Simulation summary

- orthorhombic ScMoRe [Imma]: r²SCAN crystal density 10.28 g/cm³, energy of cohesion 5.93 eV/atom, D(E<sub>F</sub>) 0.58 per eV per atom
- YbLuGa4Al2 [P4/mmm]: r²SCAN enthalpy of formation -0.5 eV/atom
- tetragonal KTaN<sub>2</sub> [I-42d]: r²SCAN total magnetic moment per atom 0.0 μB per atom
- monoclinic Ag<sub>5</sub>Hg<sub>2</sub>Cl<sub>9</sub> [C2/m]: r²SCAN position of the strongest infrared absorption line 141 cm-1, IR intensity of the strongest mode 354 km/mol per formula unit, total IR intensity per unit volume 3.62 km/mol per Å³, relative contribution of the strongest band to the total infrared intensity 25 %, maximum zone-center phonon frequency without the nonanalytic correction 366 cm-1
- beta-AuSe [C2/m]: r²SCAN+rVV10 crystal density 9.78 g/cm³, signed distance to the hull of all other phases (positive above) -55 meV atom⁻¹, energy of cohesion 3.35 eV/atom, D(E<sub>F</sub>) 0.04 per eV per atom
- orthorhombic BaMgAg [Pnma]: PBE K<sub>0</sub> 25 GPa
- cubic K<sub>3</sub>LuF<sub>6</sub> [Fm-3m]: r²SCAN cell volume per atom 19 Å3/atom
- rhombohedral LaFeO<sub>3</sub>: PBE+U total magnetic moment per atom 0.0 μB per atom [observed: LaFeO3 (orthorhombic perovskite, Pnma): saturation moment per atom 0.0088 μB (single crystal, in a saturating field, weak ferromagnetic moment of canted antiferromagnet)]
- cubic Ba<sub>2</sub>FeRuO<sub>6</sub> [Fm-3m]: HSE06 Heyd–Scuseria–Ernzerhof (HSE06) energy gap E<sub>g</sub> 2.31 eV
- EuBO3 [R-3c]: r²SCAN total magnetic moment per atom 1.2 μB per atom
- orthorhombic Re<sub>5</sub>CoAl<sub>3</sub> [Fmm2]: r²SCAN enthalpy of formation -0.2 eV/atom
- SrMg3TiN4 [Cm]: r²SCAN crystal density 3.64 g/cm³, signed distance to the hull of all other phases (positive above) 35 meV atom⁻¹, energy of cohesion 4.65 eV/atom
- orthorhombic Gd<sub>2</sub>NiZn<sub>3</sub> [Pmc2<sub>1</sub>]: PBE K<sub>0</sub> 71 GPa
- hexagonal Cs<sub>2</sub>Rh<sub>3</sub>Hg<sub>2</sub>Pb<sub>5</sub> [P-62m]: r²SCAN cell volume per atom 32 Å3/atom
- monoclinic Ca<sub>4</sub>VO<sub>5</sub> [C2/m]: r²SCAN+U total magnetic moment per atom 0.0 μB per atom
- trigonal Ag<sub>4</sub>PbSnTe<sub>4</sub> [P-3m1]: HSEsol enthalpy of formation -0.2 eV/atom
- tetragonal Cu<sub>3</sub>BrCl<sub>2</sub> [I-4m2]: r²SCAN+rVV10 cell volume per atom 20 Å3/atom
- tetragonal W<sub>3</sub>GeSi<sub>5</sub> [I4mm]: r²SCAN total magnetic moment per atom 0.0 μB per atom
- Si4BC4S [P3m1]: r²SCAN+rVV10 cell volume per atom 11 Å3/atom
- orthorhombic PF<sub>3</sub> [Pnma]: r²SCAN+D4 crystal density 2.13 g/cm³
- monoclinic AlOBr [P2<sub>1</sub>/c]: r²SCAN+D4 total magnetic moment per atom 0.0 μB per atom
- tetragonal RaBaZr<sub>2</sub>O<sub>6</sub> [P4/mmm]: r²SCAN enthalpy of formation -3.6 eV/atom
- rhombohedral Mn<sub>2</sub>ScTaO<sub>6</sub> [R3]: r²SCAN largest atom-resolved magnetic moment 4.11 μ_B, saturation magnetization 0.00 T, energy gain of the FM state over the most stable alternative spin configuration -42 meV per magnetic atom
- hexagonal UPdGa [P-62m]: PBE largest atom-resolved magnetic moment 1.99 μ_B, saturation magnetization 0.45 T, magnitude of the spin polarization at the Fermi level 72 %, energy gain of the FM state over the most stable alternative spin configuration 5 meV per magnetic atom
- rhombohedral TlOBr [R-3m]: r²SCAN+rVV10 theoretical energy band gap 0.7 eV
- LiLa3Mn2O9 [P-3c1]: r²SCAN+U largest atom-resolved magnetic moment 2.51 μ_B, saturation magnetization 0.00 T, energy gain of the FM state over the most stable alternative spin configuration -16 meV per magnetic atom
- tetragonal Sr<sub>2</sub>Zn<sub>3</sub>As<sub>2</sub>O<sub>2</sub> [I4/mmm]: r²SCAN+rVV10 elastic shear modulus 49 GPa, elastic modulus 122 GPa
- rhombohedral MgCrV<sub>2</sub>O<sub>6</sub> [R3]: r²SCAN+rVV10 largest atom-resolved magnetic moment 2.36 μ_B, saturation magnetization 0.00 T, energy gain of the FM state over the most stable alternative spin configuration -11 meV per magnetic atom
- cubic PH<sub>4</sub>Cl [F-43m]: vdW-DF2 total magnetic moment per atom 0.0 μB per atom
- trigonal TaO<sub>2</sub>F [P3<sub>1</sub>21]: HSE06 theoretical energy band gap 4.7 eV [observed: TaO2F (perovskite-type with empty A site, Pm-3m): band gap 4.1 eV (powder, diffuse reflectance)]
- orthorhombic LiLaB<sub>2</sub>O<sub>5</sub> [C222<sub>1</sub>], gap: HSE06, wavelength: 589, thickness: 500: r²SCAN with independent particles and HSE06's gap, at 589 nm refractive index at 589 nm 1.74, optical anisotropy Δn (589 nm) 0.040
- EuIn2 [P63/mmc]: r²SCAN crystal density 7.50 g/cm³, energy of cohesion 2.97 eV/atom, D(E<sub>F</sub>) 0.16 per eV per atom